With rVV10, we obtain for the (110) surface of Heusler ScPd2In (Fm-3m) (4.6 Å film) a density of states within about 0.2 eV of the Fermi level of 0.594 states/eV per atom.
Calculations on a selenium-for-tellurium substitution (5-fold site) in La4Te7 (Cmm2) (1 in 21) with BEEF-vdW yield a density of states within about 0.4 eV of the Fermi level of 0.190 states/eV per atom.
With CAM-B3LYP, we obtain for In substituting for Tl (site 1 of 2) in CsRbTl2I4 (P2/m) (1 in 8) a computed widest gap near the Fermi level of 6.243 eV and a computed gap between filled and empty levels of 6.243 eV.
Calculations on a selenium-for-oxygen substitution (site 2 of 4) in Ga2GeO5 (Pnnm) (1 in 20) with r2SCAN yield a substitution energy of 4.00 eV.
Calculations on Cu5NiPt (P1) with EAM (force field) yield a transverse speed of sound in a polycrystal of 2.322 km/s and an elastic Debye temperature of 342.4 K.
With r2SCAN, we obtain for Pb4S5Se2Sn4Te (Pm) (remark: doubtful: it includes the strain energy of another functional's geometry) an energy of formation of -0.49 eV/atom.
Calculations on CaS2Y(11-20) (P6_3/mmc) (9.7 Å film) with HSE06 (remark: doubtful: it includes the strain energy of another functional's geometry) yield a surface energy of 0.99 J/m2.
Calculations on MoNbW2 (Immm) with MACE-MPA-0 (machine-learned potential) yield a volume of 16.5 Å³/atom.
Calculations on AgAuZr6(100) (I4/mmm) (9.0 Å film) with r2SCAN yield a mean distance to the nearest neighbour of 2.939 Å, a distance between the film's outermost nuclei of 6.774 Å and a shortest distance between two atoms of 2.866 Å.
With r2SCAN, we obtain for AlC2Hf4Se(11-20) (P-6m2) (8.3 Å film) a density of states within about 0.2 eV of the Fermi level of 0.480 states/eV per atom.
With PET-MAD-S 1.6 (machine-learned potential), we obtain for a neutral zinc-on-arsenic antisite in As2Zn (I4_122) (24-atom cell, Zn-rich) a defect formation energy of 1.30 eV.
With HSE06, we obtain for Ba2HgPSb(010) (P2_1/m) (11.7 Å film) a computed band gap of 1.08 eV.
With WC, we obtain for the (100) surface of AgNi2GaF8 (Cmmm) (10.0 Å film) a net moment of 0.33 μB/atom.
With rev-vdW-DF2, we obtain for Ag2Ba2Sr (P4/mbm) a density of states within about 0.4 eV of the Fermi level of 0.785 states/eV per atom.
Calculations on W5As4 (I4/m) with rVV10 yield a density of states within about 0.2 eV of the Fermi level of 0.403 states/eV per atom.
Calculations on CPbZr2 MAX phase(11-20) (6.7 Å film) with HSEsol yield a computed band gap of 0.00 eV.
Calculations on a neutral vacancy on the tellurium sublattice (site 2 of 2) in Bi3La8SnTe4 (R-3m) (32-atom cell) with r2SCAN+rVV10 yield a density of states within about 0.4 eV of the Fermi level of 0.472 states/eV per atom.
Calculations on a chlorine-for-oxygen substitution (next to 3 Ir) in Ir3O8Ti (R-3) (1 in 16) with r2SCAN yield a density of states within about 0.4 eV of the Fermi level of 0.482 states/eV per atom.
Calculations on Ru5Sc4Zr(110) (P4/mmm) (6.8 Å film) with r2SCAN yield a mean distance to the nearest neighbour of 2.720 Å, a distance between the film's outermost nuclei of 4.543 Å and a shortest distance between two atoms of 2.693 Å.
With HISS, we obtain for Se3Ta (P2_1/m) a density of states within about 0.4 eV of the Fermi level of 0.100 states/eV per atom.
Calculations on Ag substituting for Cd (site 4 of 4) in Cd4ZnS4Se (Imm2) (1 in 12) with HSE06 yield a substitution energy of 2.58 eV.
With r2SCAN+D3(BJ), we obtain for ordered Sr0.7Ca0.3 (P-1) a density of states within about 0.2 eV of the Fermi level of 1.145 states/eV per atom.
Calculations on BMg2(010) (C2/m) (9.4 Å film) with PBEsol yield a surface energy of 1.26 J/m2.
With r2SCAN, we obtain for AgCuIn4 (Cccm) a density of states within about 0.4 eV of the Fermi level of 0.339 states/eV per atom.
Calculations on Al2SrTe4(100) (I422) (4.1 Å film) with HSE06 yield an electron affinity of 2.95 eV.
Calculations on AgGaHgS2Se2Zn (Cm) with SevenNet-0 (machine-learned potential) yield a volume of 24.6 Å³/atom.
Measurements on In0.75Ga0.25As (alloy, F-43m) find a band gap of 0.57 eV (12 K, band-to-band photoluminescence peak). Calculations on ordered In0.75Ga0.25As (Amm2) with HSE06 yield a computed widest gap near the Fermi level of 0.496 eV and a computed gap between filled and empty levels of 0.496 eV.
With PBEsol, we obtain for Ba2Br2CN2(010) (C2/m) (9.2 Å film) an ionization energy of 4.78 eV.
Calculations on Cu3Ga6La2 (P-62m) with r2SCAN yield a volume of 19.0 Å³/atom.
Calculations on AsGa2InSb2(010) (Cm) (4.3 Å film) with PET-OMat-S (machine-learned potential) yield a surface energy of 0.34 J/m2.
Calculations on the (11-20) surface of CoNi (P-6m2) (6.1 Å film) with EAM (force field) yield a surface energy of 2.15 J/m2.
With r2SCAN, we obtain for a manganese-for-ruthenium substitution (next to 4 Al, 6 Ru and 4 Ta) in Al4Ru5Ta (P4/mmm) (1 in 20) a substitution energy of 1.38 eV.